Calculated properties

arsenic(III) selenide, 2D sheet by GGA-PBE => calculated widest gap near the Fermi level 0.679 eV, calculated gap between filled and empty levels 0.679 eV
MgZnO2 (#8), La_Mg (site 2 of 3), 1/6 substitution by revTPSS => calculated widest gap near the Fermi level 1.491 eV, calculated gap between filled and empty levels 0.000 eV; vs observed: Mg0.5Zn0.5O (alloy): band gap 4.5 eV (film)
cubic zinc telluride, Se_Te, 1/16 substitution by r2SCAN meta-GGA => calculated widest gap near the Fermi level 1.584 eV, calculated gap between filled and empty levels 1.584 eV; vs observed: undoped ZnTe (cubic, F-43m): band gap 2.26 eV (300 K)
PbFe2ZrO6 (R3), Ca substituting for Pb, 1 in 4 by GGA-PBE (remark: doubtful) => calculated widest gap near the Fermi level 0.854 eV, calculated gap between filled and empty levels 0.854 eV
GaAl2P3 (#44) by HSE06@PBE => calculated widest gap near the Fermi level 2.286 eV, calculated gap between filled and empty levels 2.286 eV
GaAlAs2 (#8), -0.8% biaxial strain in the (100) plane (hexagonal {0001}) by HSE06@PBE => calculated widest gap near the Fermi level 1.738 eV, calculated gap between filled and empty levels 1.738 eV
HfZrGe2O8 (#82), Bi_Ge (site 2 of 2), 1/4 substitution by HSE06 hybrid DFT => calculated widest gap near the Fermi level 2.570 eV, calculated gap between filled and empty levels 0.939 eV, net spin moment of the cell 0.995 μB, largest spin moment on one atom 0.158 μB
yttrium mononitride (#194) by GGA-PBEsol => calculated widest gap near the Fermi level 0.614 eV, calculated gap between filled and empty levels 0.614 eV; vs observed: YN (Fm-3m): band gap 1.5 eV
GaAl4P5 (Cm), In substituting for Al (site 1 of 4), 1 in 12 by LAK => calculated widest gap near the Fermi level 2.271 eV, calculated gap between filled and empty levels 2.271 eV
GaSe, sheet, under +2% of biaxial strain in its plane by PW91 => calculated widest gap near the Fermi level 1.667 eV, calculated gap between filled and empty levels 1.667 eV
LiC (#71), biaxially strained by -1% in the (001) plane by PW91 => calculated widest gap near the Fermi level 3.250 eV, calculated gap between filled and empty levels 3.250 eV
germanium monoselenide, neutral Va_Se in a sheet, 36-atom simulation cell by HSE06 hybrid DFT => calculated widest gap near the Fermi level 1.185 eV, calculated gap between filled and empty levels 1.185 eV
GaAlO3 (#8), P_O (next to 1 Al and 2 Ga), 5.56% P doping by HSE06@PBE (remark: doubtful) => calculated widest gap near the Fermi level 1.869 eV; vs observed: GaAlO3 (alloy, R-3c): band gap 6.45 eV (film, XPS energy-loss onset)
GaIn3O6 (R3), neutral In vacancy (site 1 of 3), 40-atom cell by r2SCANh => calculated widest gap near the Fermi level 1.747 eV, calculated gap between filled and empty levels 0.525 eV, net spin moment of the cell 3 μB, largest spin moment on one atom 0.619 μB
W3MoS8 (#25), Sb_S (site 1 of 4), 1/16 substitution by PBE+D3(BJ) (remark: doubtful: the moment doesn't fit the electron count, so bands are partly filled on this k-mesh) => calculated widest gap near the Fermi level 0.640 eV, calculated gap between filled and empty levels 0.000 eV; vs observed: Mo0.25W0.75S2 (alloy, P63/mmc): band gap 2.27 eV (1 layer, 300 K, scanning tunnelling spectroscopy)
hafnium germanate (#65), neutral O_i, 24-atom simulation cell by MS2 => calculated widest gap near the Fermi level 2.424 eV, calculated gap between filled and empty levels 2.424 eV
lithium chloride (#186), Br_Cl, 1/24 substitution by GGA-PBE => calculated widest gap near the Fermi level 5.737 eV, calculated gap between filled and empty levels 5.737 eV; vs observed: undoped LiCl (NaCl structure, Fm-3m): band gap 9.4 eV
InGaSeTe, neutral Se_Te in a sheet, 36-atom simulation cell by HSE06@PBE => calculated widest gap near the Fermi level 1.308 eV, calculated gap between filled and empty levels 1.308 eV
GeSi9 (#160), Ga_Si (site 5 of 9), 1/36 substitution by DFT-LDA => calculated widest gap near the Fermi level 0.361 eV, calculated gap between filled and empty levels 0.000 eV
Hg2SO4 (P2/c), neutral S vacancy, 28-atom cell by HSE06@PBE (remark: doubtful) => calculated widest gap near the Fermi level 2.040 eV
Hf2ZrSeS5, neutral Va_S (site 1 of 3) in a sheet, 36-atom simulation cell by GGA-PBE => calculated widest gap near the Fermi level 1.252 eV, calculated gap between filled and empty levels 0.000 eV
scandium orthoaluminate perovskite (#62), Ga_Sc, 1/8 substitution by TPSS => calculated widest gap near the Fermi level 4.391 eV, calculated gap between filled and empty levels 4.391 eV
calcium chromate(VI) (#141), neutral Va_Ca, 36-atom simulation cell by GGA-PBE => calculated widest gap near the Fermi level 2.262 eV, calculated gap between filled and empty levels 0.000 eV
LiNbO3-type lithium metatantalate by GGA-PBE => calculated widest gap near the Fermi level 3.728 eV, calculated gap between filled and empty levels 3.728 eV; vs observed: band gap 4.71 eV (UV absorption edge)